Calculated properties

compound  space group  expt.  functional  G-modulus [GPa]  Young modulus [GPa]
Zn2TeS  I-42d  -  r²SCAN+rVV10  30  78
KVN₂  C2/c, monoclinic  -  r²SCAN+rVV10  20  51
GaSbO4  P2/c  -  r2SCAN  106  272
Mg₃Cu₂  P4₂/mnm, tetragonal  -  r2SCAN  40  100
Sr3SiO  Pnma  -  r2SCAN  36  87
LaBi2Cu3O3Se3  Pmmn  -  r2SCAN  35  93
Ni3Al3Si4  Im-3m  -  r2SCAN  67  175
Al₄Mo₅ReN₁₂  Amm2, orthorhombic  -  r2SCAN  197  480
AlB2-type TaB2  P6/mmm  shear modulus 228 GPa (powder), Young's modulus 550 GPa  r²SCAN+rVV10  209  516
ordered Hf₀.₅Zr₀.₅N  P4/mmm, tetragonal  -  r2SCAN  163  409
Nb2GeC MAX phase  P63/mmc  -  r2SCAN  108  276
Nb₁₆Al₇C₈P  P6̄m2, hexagonal  -  r2SCAN  111  277
Hf₂AlN MAX phase  -  -  r2SCAN  121  291
NbWC₂  P6₃/mmc, hexagonal  -  r2SCAN  158  413
Sr₇CuIr₁₆O₄₈  P31m, trigonal  -  r2SCAN  37  99
Li₂MgSnSe₄  Pc, monoclinic  -  r²SCAN+rVV10  14  36